1. Al2InO6Sc [P-3m1]: DFT (LDA) E_form -3.10 eV/atom
2. KO2Yb [R-3m], on the lattice of RbYbO2: SCAN+rVV10 conduction-band effective mass 0.43 m_0
3. CLaRe2Si2Y [Cm]: PET-OMat-S (machine-learned potential) lowest zone-center optical phonon frequency (negative if imaginary) 111.4 1/cm
4. Ag3CuRu2 [Amm2]: OFR2 magnetization M 0.13 Bohr magnetons per atom
5. Ag3Nb5 [Cmm2]: r2SCAN+SOC calculated bandgap 0.00 eV
6. Co2GeNi2Sn [Pmc2_1]: PET-OMat-S (machine-learned potential) mean atomic volume 12.8 Å³ per atom
7. V3NbAl2N2 [P3m1], -1.5% biaxial strain in the (11-20) plane: PET-OMat-S (machine-learned potential) mean atomic volume 12.3 Å³ per atom
8. CdSiAsP [I212121]: BEEF-vdW calculated bandgap 1.04 eV
9. Al6Co3Ir3Ta4 [C2]: MS-B86bl density of states within about 0.4 eV of the Fermi energy 0.627 states/eV per atom, spin polarisation in the vicinity of the Fermi level -9.72 %, highest spin magnetic moment among all atomic sites 1.521 μB
10. C9H11ClN2O [P-1]: SCAN+rVV10 (remark: doubtful) conduction-band effective mass 4.83 m_0
11. magnesium orthostannate [P-3m1]: DFT-PBEsol E_form -2.18 eV/atom
12. AlLuMn [Imma]: MACE-MPA-0 (machine-learned potential) lowest zone-center optical phonon frequency (negative if imaginary) 68.82 1/cm
13. Al3N2As [Cmc21], +2.25% biaxial strain in the (001) plane, other dimensions held: GLLB-SC conduction-band effective mass 0.38 m_0
14. CdI2-type hafnium disulfide, +2% uniaxial strain along [0001]: r2SCAN+D3(BJ) mean atomic volume 22.6 Å³ per atom
15. cesium silver bismuth bromide double perovskite, -1.2% biaxial strain in the (001) plane: HSE06@PBE calculated bandgap 1.96 eV [measured: unstrained Cs2AgBiBr6 (Fm-3m): band gap 2.02 eV]
16. Be2Si2SbAs3 [C2]: DFT-r2SCAN (remark: doubtful) conduction-band effective mass 0.30 m_0